Computed values

KMnF4·H2O in C2/c by r2SCAN+U => mean atomic volume 11.8 Å³ per atom [expt.: volume = 12.18 Å³/atom (diffraction)]
C6H10N4O8S2Zn in P-1 by r2SCAN+rVV10 => elastic modulus c45 0.1 GPa, elastic modulus c46 0.0 GPa, elastic modulus c56 -3.8 GPa